DFT results

In4GeSb2S [I-42m, #121] was studied in LDA, where its atomic volume equals 29.7 Å^3/atom.
Within HSE06, Si3C [P3m1, #156] (at 12 gigapascals) is found to have a near-Fermi-level density of states (DOS, window half-width ≈ 0.4 eV) of 0.260 states/eV per atom.
Within MACE-MPA-0 (machine-learned potential), MoSi [P213, #198] is found to have an atomic volume of 14.6 Å^3/atom.
Within PBEsol, TiCuB [P-3m1] is found to have a near-Fermi-level density of states (DOS, window half-width ≈ 0.2 eV) of 0.468 states/eV per atom, a shear modulus (VRH average) of 83.99 GPa, a polycrystalline Young's modulus (Hill) of 215.2 GPa, a C11 of 327.5 GPa, a C12 of 77.56 GPa and a C13 of 104.0 GPa.
Within r2SCAN, LaZrBiO6 [P312, #149] is found to have a calculated energy band gap of 2.42 eV.
Pb4HgS3Se2 [R3m, #160] was studied in PBEsol, where its lowest optical-branch frequency at the BZ center (negative for an imaginary mode) equals 30.68 cm⁻¹.
ordered AlAs0.6Sb0.4 [Imm2, #44] was studied in PBEsol, where its E_form equals -0.29 eV/atom.
SrCr2C2 [I4/mmm, #139] (under biaxial strain of +1% in the (001) plane) was studied in LDA, where its magnetization M equals 0.00 μB per atom.
Within r2SCAN+rVV10, Sn2S3 [C2/m, #12] is found to have an atomic volume of 24.0 Å^3/atom. Experimentally, Sn2S3 (Pnma) has a volume of 23.28 Å³/atom (diffraction).
Within r2SCAN, cubic perovskite CsYbCl3 [Pm-3m] (+2.4% uniaxial strain along [110]) is found to have a strain energy Es of 1.942 meV atom⁻¹ and a longitudinal stress in uniaxial tension (+) or compression (−) of 0.815 GPa.
Within EAM (force field), MoPt3Cu2 [P4/mmm, #123] is found to have a shear modulus (VRH average) of 48.13 GPa, a polycrystalline Young's modulus (Hill) of 133.4 GPa, a C11 of 297.6 GPa, a C12 of 123.7 GPa, a C13 of 177.4 GPa and a C33 of 207.8 GPa.
Within HSE06, NiCuAs [P4/nmm] (on the lattice of NiZnAs) is found to have a calculated energy band gap of 0.00 eV.
Ti8Hg [I4/mmm] was studied in PET-MAD-S 1.6 (machine-learned potential), where its lowest optical-branch frequency at the BZ center (negative for an imaginary mode) equals 109.9 cm⁻¹.
PdNi2Ge4 [R-3m] (+4.5% biaxial strain in the (0001) plane, other dimensions held) was studied in PBEsol, where its near-Fermi-level density of states (DOS, window half-width ≈ 0.2 eV) equals 0.386 states/eV per atom, its strain energy Es equals 52.95 meV atom⁻¹ and its average in-plane stress (tensile positive) equals 11.12 GPa.
Within r2SCAN, KNa2POS3 [Cm, #8] (at 1 gigapascals) is found to have a static dielectric constant κ of 6.8.
Au2CaSiSe2Te2 [C2] was studied in PBEsol (remark: doubtful: the cell's symmetry or starting geometry may have kept it from a lower structure), where its atomic volume equals 25.8 Å^3/atom.